Computed values

YInO3 (yttrium indium oxide) (space group No. 62), pressurized to 4.5 GPa | HISS+SOC | volume 12.4 Å3/atom [lab value: YInO3 (P63cm) at ambient pressure: volume 13.86 Å³/atom (diffraction)]
Li3Cr2MoO6 (space group No. 12) | DFT-PBEsol (remark: doubtful) | volume 8.6 Å3/atom
SrMgAu2Si2 (space group No. 164) | HSEsol | volume 19.7 Å3/atom
K3CuAg2C6 (space group C2/m) | PET-MAD-S 1.6+D3(BJ) (machine-learned potential) | volume 22.7 Å3/atom
In2Al3N3P2 (space group No. 160) | r²SCAN+SOC | volume 16.0 Å3/atom
DyIrSi3 (space group No. 107), uniaxial [100] strain of -1% | DFT-PBEsol | volume 16.7 Å3/atom
MgSb2 (space group No. 71) | DFT-PBEsol | volume 25.6 Å3/atom
ZrSn2Te6 (space group No. 162) | DFT (LDA) | volume 30.2 Å3/atom
ZrTiPbN2 (space group No. 63) | DFT (LDA) | volume 16.8 Å3/atom
Ca2SiAl (space group Cmcm) | DFT-PBEsol | volume 22.6 Å3/atom
BaPtZnGe2 (space group I-4m2) | optPBE-vdW | volume 22.3 Å3/atom
LuZrTi2P2 (space group No. 107) | DFT-PBEsol | volume 16.5 Å3/atom
Ge (germanium) (space group No. 139) | PET-MAD-S 1.6 (machine-learned potential) | volume 24.4 Å3/atom [lab value: Ge (Fd-3m): volume 22.63 Å³/atom (298 K, diffraction)]
LiTlS (space group No. 129) | rev-vdW-DF2 | volume 21.7 Å3/atom
TaRuCu (space group No. 107) | optB88-vdW | volume 14.8 Å3/atom
Fr2NaScBr2Cl4 (space group I4/mmm) | DFT-r2SCAN | volume 31.6 Å3/atom
AgCuMgSnTe4 (space group No. 82) | DFT (LDA) | volume 30.5 Å3/atom
LiNbO3-type magnesium titanate | DFT-PBEsol | volume 10.2 Å3/atom [lab value: MgTiO3 (R-3): volume 10.25 Å³/atom (diffraction)]
ordered Al0.5In0.5P0.25As0.75 (space group No. 12), +3.6% (001) biaxial strain | SOGGA | volume 20.3 Å3/atom
NiGaO3 (space group No. 194), +1% (11-20) biaxial strain | DFT-PBEsol | volume 9.9 Å3/atom
Rb2Na2ThO4 (space group No. 12) | DFT-r2SCAN | volume 19.6 Å3/atom
MoRu3Si4 (space group No. 146) | BEEF-vdW | volume 13.5 Å3/atom
ordered Ba0.5Sr0.5AuSi2P3 (space group No. 6) | DFT-r2SCAN | volume 23.0 Å3/atom
BaNi (space group P63/mmc) | DFT-PBEsol | volume 25.7 Å3/atom